r²SCAN predicts that Mn5Fe3 (Cmmm) has a formation energy of 0.07 eV atom⁻¹.
r²SCAN gives Ti3MoNi (Cmcm) a formation energy of -0.21 eV atom⁻¹.
r²SCAN predicts that Sc4HfN4 (R-3m) has a formation energy of -1.91 eV atom⁻¹.
DFT-LDA gives AsTeS3 (P21/m) a formation energy of -0.01 eV atom⁻¹.
r²SCAN gives MgNiCu (Cmcm) a formation energy of -0.05 eV atom⁻¹.
r²SCAN predicts that CsNdCdTe3 (Cmcm) has a formation energy of -1.33 eV atom⁻¹.
HSE gives Sr2Hf3O8 (C2/m) a formation energy of -3.46 eV atom⁻¹.
r²SCAN predicts that MnFeAl4 (P4/mmm) has a formation energy of -0.23 eV atom⁻¹.
r²SCAN gives NaYIrO4 (P21/c) a formation energy of -2.02 eV atom⁻¹.
r²SCAN+rVV10 gives RbYTe2 (P63/mmc) a formation energy of -1.66 eV atom⁻¹.
r²SCAN gives Ti4InC2 (Cmcm) a formation energy of -0.65 eV atom⁻¹.
r²SCAN predicts that Hf2CuGe2 (P4/mbm) has a formation energy of -0.48 eV atom⁻¹.
r²SCAN gives Tc4Al3 (I4/mmm) a formation energy of -0.45 eV atom⁻¹.
r²SCAN+rVV10 gives Hf(CN2)2 (Pbcn) a formation energy of -0.65 eV atom⁻¹.
GGA-PBEsol gives Zr5Ga4 (P63/mcm) a formation energy of -0.60 eV atom⁻¹.
r²SCAN predicts that hafnium oxysulfide (P213) has a formation energy of -2.81 eV atom⁻¹.
r²SCAN predicts that Sm3Mg2In (P-3m1) has a formation energy of -0.32 eV atom⁻¹.
r²SCAN+rVV10 predicts that Ba3Sn2 (I4/mmm) has a formation energy of -0.61 eV atom⁻¹.
r²SCAN gives Sc8N5 (R-3m) a formation energy of -1.67 eV atom⁻¹.
r²SCAN predicts that ZnTe (F-43m) has a formation energy of -0.57 eV atom⁻¹. In the lab, it shows a formation enthalpy of -119 kJ/mol, or -0.618 eV per atom (at 298 K).
r²SCAN gives distrontium iridium tetroxide (I41/acd) a formation energy of -2.19 eV atom⁻¹.
r²SCAN+U predicts that RbNiAsO4 (R-3) has a formation energy of -1.67 eV atom⁻¹.
r²SCAN predicts that MnAl2Si (P42/mnm) has a formation energy of -0.15 eV atom⁻¹.
HSE gives orthorhombic magnesium germanium nitride a formation energy of -0.63 eV atom⁻¹.